Be3Mn4Si3O12S (space group P-43n)
functional: AM05
mean atomic volume: 12 Å^3/atom
experimental value: volume = 12.14 Å³/atom (diffraction)

NbPt3 (space group P21/m)
functional: optB88-vdW
formation energy per atom: -0.7 eV per atom

BiVO2(SeO3)2 (space group P21/c)
functional: r2SCAN+rVV10
formation energy per atom: -1.5 eV per atom

B2 MgAg
functional: r2SCAN+D3
isotropic shear modulus: 35.0 GPa
E (polycrystalline average): 91.1 GPa
Poisson coefficient ν in the isotropic approximation: 0.301
C11: 97.0 GPa
C12: 65.9 GPa
C13: 65.9 GPa
experimental value: C11 = 84 GPa (B2, single crystal, 298 K), C12 = 56.35 GPa (single crystal, 300 K, ultrasonic pulse-echo)